Q: What does DD-r2SCANH give for Rb4AuI2Cl (space group #2)?
A: The calculated VBM–CBM gap is 5.03 eV.

Task: estimate the DFT-HSE06 result for Pb2TiSnO6 (space group #25) (on the lattice of Ba2TiSnO6).
Answer: calculated VBM–CBM gap 3.31 eV

Q: What does HSEsol give for InSb (indium(III) antimonide) (space group #160) (on the lattice of BiSb)?
A: The calculated VBM–CBM gap is 0.00 eV.
In experiments on unstrained InSb (sphalerite, F-43m), the band gap is 0.17 eV (300 K, direct).

Task: estimate the DD-RSH-CAM result for FrRbK2Cl4 (space group #10).
Answer: calculated VBM–CBM gap 8.28 eV

Task: estimate the DFT-r2SCAN result for Fe3Ir3Co8 (space group #65) (+1.5% uniaxial strain along [010]).
Answer: calculated VBM–CBM gap 0.00 eV

Q: What does DFT-HSE06 give for Pd4ZnAg2 (space group Immm) (on the lattice of Pd4Ag2Hg)?
A: The calculated VBM–CBM gap is 0.00 eV.

Q: What does HSEsol give for Sn2ReS3Se3 (space group #8)?
A: The calculated VBM–CBM gap is 0.00 eV.

Task: estimate the DFT-HSE06 result for Pt6HfGe4 (space group #187).
Answer: calculated VBM–CBM gap 0.00 eV

Q: What does evGW0@r2SCAN give for MgB2GeO6 (space group #148) (+3% shear strain between [1-100] and [0001])?
A: The calculated VBM–CBM gap is 7.93 eV.

Q: What does WC give for MgSiO3 post-perovskite (space group Cmcm) (+2.4% uniaxial strain along [100])?
A: The calculated VBM–CBM gap is 4.75 eV.
Experimentally, unstrained MgSiO3 (enstatite, Pbca) has a band gap of 8.8 eV (300 K, normal-incidence specular reflectance).

Task: estimate the N12-SX result for SnTa3Se6Te2 (space group P3m1) (at 4.5 GPa).
Answer: calculated VBM–CBM gap 0.00 eV

Task: estimate the DFT-HSE06 result for CsRbMgPb (space group #40) (on the lattice of CsKMgPb).
Answer: calculated VBM–CBM gap 0.31 eV

Q: What does DFT-HSE06 give for LaY2B6 (space group #166) (+1% biaxial strain in the (0001) plane)?
A: The calculated VBM–CBM gap is 0.00 eV.

Q: What does MS0 give for Cu2GeS3 (copper germanium sulfide) (space group #8) (Imm2 order)?
A: The calculated VBM–CBM gap is 0.00 eV.
As measured, Cu2GeS3 (Cc) has a band gap of 1.59 eV (exciton photoluminescence).

Task: estimate the r2SCANh result for ordered AlP0.25As0.25Sb0.5 (space group #121).
Answer: calculated VBM–CBM gap 1.73 eV

Q: What does DFT-HSE06 give for NbP2 (niobium diphosphide) (space group #12) (-1% biaxial strain in the (010) plane)?
A: The calculated VBM–CBM gap is 0.00 eV.

Task: estimate the DD-r2SCANH result for C3Cl3N3 (space group #15) (at 2 GPa).
Answer: calculated VBM–CBM gap 6.76 eV

Q: What does DFT-PBEsol give for Y3Sc2In2N7 (space group I4/mmm)?
A: The calculated VBM–CBM gap is 0.24 eV.

Q: What does HSEsol give for ordered Cd0.5Hg1.5PbSiP4 (space group #5)?
A: The calculated VBM–CBM gap is 0.00 eV.

Q: What does DFT-HSE06 give for ZnGeP2 (space group Aem2)?
A: The calculated VBM–CBM gap is 0.87 eV.
Measurements on ZnGeP2 (chalcopyrite, I-42d) find a band gap of 2.2 eV (0 K, direct).

Q: What does DFT-HSE06 give for Au5Zn3 (space group #123) (+1% biaxial strain in the (001) plane)?
A: The calculated VBM–CBM gap is 0.00 eV.

Q: What does PBEsol+DMFT give for Pd4Al (space group #87) (on the lattice of Ni4Al)?
A: The calculated VBM–CBM gap is 0.00 eV.

Q: What does vdW-DF give for LiRuS3 (space group #148)?
A: The calculated VBM–CBM gap is 0.00 eV.

Task: estimate the DFT-HSE06 result for In2BSbAs2 (space group Imm2) (-1% uniaxial strain along [100]).
Answer: calculated VBM–CBM gap 0.00 eV